Calculated properties

compound; symmetry; case; method; remark; result; expt.
Ba2PdGe3 (010); Fmmm; -; r2SCAN meta-GGA; -; work function Φ 1.31 eV; -
NiV2Te2O10; P-1; -; r2SCAN+U; -; volume 11.9 Å³/atom; volume 11.92 Å³/atom (293 K, diffraction)
Be4Te3Se; P-4m2; -; r2SCAN+rVV10; -; "calculated density 4.92 g cm⁻³; E_compound − E_competing phases 28 meV/atom; cohesive energy E_c 3.77 eV per atom"; -
NaCu7In8Te16 (100); I-4; -; r2SCAN meta-GGA; perhaps lowered by a distortion; surface energy 0.43 J/m²; -
Pd4SiSb (001); Pnma; -; r2SCAN meta-GGA; -; "energy of hydrogen adsorption with the regularized-restored SCAN (r²SCAN) functional -0.29 eV; energy of sulfur adsorption with the regularized-restored SCAN (r²SCAN) functional -1.104 eV; E_ads(H) − E_ads(S) (r2SCAN) 0.82 eV"; -
hexagonal Sb2Te; P-3m1; -; vdW-DF3-opt2; -; volume 31.9 Å³/atom; -
AcRh2In2; P4/nmm; -; r2SCAN meta-GGA; -; proportion of the equilibrium crystal habit covered by {001} faces 1.8 %; -
beta-arsenic(III) telluride; R-3m; -; r2SCAN+D4; -; K_0 31 GPa; bulk modulus 37 GPa (295 K, synchrotron powder XRD in a diamond anvil cell)
Zr2TcAl3; P6_3/mmc; -; r2SCAN meta-GGA; -; formation energy -0.61 eV per atom; -
CoSn; P6/mmm; (10-13) surface, no spin; DFT (PBEsol); -; work function Φ 4.56 eV; -
Sc3PtGe3; C2/m; -; r2SCAN meta-GGA; -; "calculated density 7.04 g cm⁻³; E_compound − E_competing phases 20 meV/atom; cohesive energy E_c 5.18 eV per atom; DOS at E_F 0.42 per eV per atom"; -
Sn5Se7; C2/m; (101) surface; r2SCAN+rVV10; -; surface energy 0.32 J/m²; -
Zn4Ta2O9; P-3c1; -; r2SCAN meta-GGA; -; "weighted surface energy γ̄ (Wulff shape) 0.91 J/m²; area fraction of the dominant facet family in the Wulff shape 42 %; flatness of the equilibrium crystal shape 1.108; elongation of the Wulff shape 1; sphericity Ψ of the equilibrium particle shape 0.90; E_form (5 nm NP) -2.217 eV per atom"; -
Ba6Cd2In; Fmmm; -; DFT-LDA; -; "shear modulus G 11 GPa; modulus of elasticity in tension 27 GPa"; -
wurtzite-derived magnesium germanium nitride (010); -; -; HSE06, as a correction to r2SCAN+rVV10; -; "ionization energy of the lowest-energy surface (HSE06) 6.42 eV; E_vac − E_C (HSE06) 2.24 eV"; -
pyrochlore lutetium dititanate; -; -; r2SCAN+rVV10; -; "calculated density 7.44 g cm⁻³; E_compound − E_competing phases 18 meV/atom; cohesive energy E_c 7.18 eV per atom"; density 7290 kg/m³
Ca2Pd4As3; P-62m; -; r2SCAN meta-GGA; -; net spin moment 0.00 μB/atom; -
Sr3CdO; P4/mmm; (110) surface; r2SCAN+rVV10; -; work function Φ 2.57 eV; -
Y2NiGaGe5 (110); Amm2; spin polarization neglected; r2SCAN meta-GGA; -; work function Φ 3.93 eV; -
TmVO3; Pnma; (121) surface; r2SCAN meta-GGA; -; energy of chlorine adsorption with the regularized-restored SCAN (r²SCAN) functional -2.16 eV; -
GaZr6N3; P2_1/m; -; DFT-LDA; -; net spin moment 0.00 μB/atom; -
ZrNi3Si2 (11-3); C2/m; -; RPBE; -; hydrogen adsorption energy calculated with the RPBE functional -0.62 eV; -
SrCaMgSi2O7; P21; -; r2SCAN meta-GGA; -; volume 13.3 Å³/atom; -
YAl3N4; Cm; (010) surface; r2SCAN meta-GGA; -; ionization energy 4.21 eV; -